DFT results

TaCaBa2O6 (space group C2/m, No. 12) by GGA-PBEsol -> atomic volume 15.0 Å3/atom
NiSe (nickel selenide) (space group P63/m, No. 176) by GGA-PBEsol -> atomic volume 20.8 Å3/atom; vs observed: NiSe (P63/mmc): volume 15.55 Å³/atom (diffraction)
ordered In0.5Al0.5P0.5As0.5 (space group Pmn21, No. 31) by GGA-PBEsol -> atomic volume 24.1 Å3/atom
SnInCu2 (space group Pmmn, No. 59) by PET-MAD-S 1.6 (machine-learned potential) -> atomic volume 18.6 Å3/atom